First-principles data

- LuCuTe2 [P3m1]: r2SCAN+rVV10 average volume per atom 27.0 Å³ per atom
- Ba2InGaO5 [No. 74]: DFT (r2SCAN) average volume per atom 15.7 Å³ per atom
- RbBeAs [No. 194]: hybrid DFT (HSE06) computed E_g 1.45 eV
- AgY2PSe2 [No. 164]: DFT (r2SCAN) computed E_g 0.82 eV
- K3As7 [No. 160]: r2SCAN+rVV10 density 3.17 g cm⁻³, cohesive energy 2.76 eV atom⁻¹
- FeGa2O4 [I41/amd]: r2SCAN+rVV10 heat of formation -1.90 eV atom⁻¹
- CsScCl3 [No. 194]: r2SCAN+rVV10 average volume per atom 27.6 Å³ per atom
- cubic Na3PSe4 [I-43m]: HSEsol computed E_g^dir 2.04 eV, density 3.64 g cm⁻³, energy above the convex hull of competing phases -26 meV atom⁻¹
- Mg3ZnO3F2 [No. 156]: hybrid DFT (HSE06) computed E_g^dir 5.40 eV
- Pb2Cu(BO3)2 [No. 12]: r2SCAN+rVV10 shear modulus of elasticity 28 GPa, Young modulus 76 GPa
- CsCuBr3 [No. 221]: DFT (r2SCAN) B_0 35 GPa
- ScMoI2Cl4 [No. 51]: r2SCAN+U net spin moment 0.00 Bohr magnetons per atom
- Cs2Ag2HfTe4 [No. 132]: DFT (PBE) heat of formation -0.79 eV atom⁻¹
- BiS9 [No. 150], non-spin-polarized: DFT (r2SCAN) heat of formation 0.04 eV atom⁻¹
- CoS2 [No. 205]: DFT (r2SCAN) average volume per atom 14.1 Å³ per atom; vs lab value: volume = 14.16 Å³/atom (295 K, diffraction)
- Li2NpAs2 [No. 139]: DFT (PBE) density 7.27 g cm⁻³, energy above the convex hull of competing phases 90 meV atom⁻¹, cohesive energy 3.46 eV atom⁻¹, DOS at E_F 1.10 per eV per atom
- AgCl2 [Pnnm]: DFT (r2SCAN) heat of formation -0.52 eV atom⁻¹
- NaCrBr3 [No. 2]: r2SCAN+rVV10 net spin moment 0.00 Bohr magnetons per atom
- Li2PtH2 [No. 139]: the RPA on formation and cohesion (on PBE's orbitals) energy of formation from the elements within the RPA -0.48 eV atom⁻¹
- BaHgGe2Se6 [No. 1]: hybrid DFT (HSE06) computed E_g^dir 2.40 eV
- RbGd2AgS4 [No. 63]: r2SCAN+rVV10 maximum atomic magnetic moment μ_max 6.96 Bohr magnetons, volume magnetization μ_0M 0.00 T, E(lowest non-FM order) − E(FM) -4 meV per magnetic atom
- Eu2VO4 [No. 139]: DFT (r2SCAN) B_0 165 GPa
- HgFe2Se4 [No. 121]: r2SCAN+rVV10 density 6.13 g cm⁻³, cohesive energy 3.34 eV atom⁻¹
- CuMg2Ni3O6 [No. 8]: DFT (r2SCAN) density 5.81 g cm⁻³, energy above the convex hull of competing phases 44 meV atom⁻¹, cohesive energy 4.86 eV atom⁻¹, DOS at E_F 0.20 per eV per atom